Calculated properties

## TaNbC2 (P-6), at 7.5 GPa
RPBE results
atomic volume: 12.0 Å3/atom

## AsGa3Sb2 (Cc, #9), Cc atomic arrangement
PET-MAD-S 1.6 (machine-learned potential) results
atomic volume: 26.7 Å3/atom

## O9TeW2 (Cmmm, #65), ε_[001] = -2.4%, uniaxial
DFT (PBEsol) results
atomic volume: 14.6 Å3/atom

## Al3As2P (I-4m2, #119), ε_[100] = +2.25%, uniaxial
DFT-LDA results
atomic volume: 21.9 Å3/atom

## ordered Hf0.5Ti0.5O2 (I4_1/a, #88)
DFT (r2SCAN) results
atomic volume: 10.6 Å3/atom

## GaSe (P-6m2, #187)
PBE+D4 results
atomic volume: 24.3 Å3/atom
measured: volume = 24.14 Å³/atom (diffraction)

## Ba2NbO6Sn (P4/mmm, #123), under biaxial strain of +1.5% in the (001) plane
DFT (PBE) results
atomic volume: 15.3 Å3/atom

## B2 NiZn
PET-MAD-S 1.6 (machine-learned potential) results
atomic volume: 11.5 Å3/atom
measured: volume = 12.30 Å³/atom (diffraction)

## C4MoNbTi2 (R3m, #160)
DFT (PBE) results
atomic volume: 10.5 Å3/atom

## Mo3Se3Te5W (Pm, #6), under biaxial strain of +1.5% in the (001) plane
PBE+D3(BJ) results
atomic volume: 23.0 Å3/atom

## AgF2Li (R-3m, #166)
PBE+D3 results
atomic volume: 12.3 Å3/atom

## Ni3PtSi4 (Pm, #6), ε_[001] = -1.2%, uniaxial
DFT (PBEsol) results
atomic volume: 12.6 Å3/atom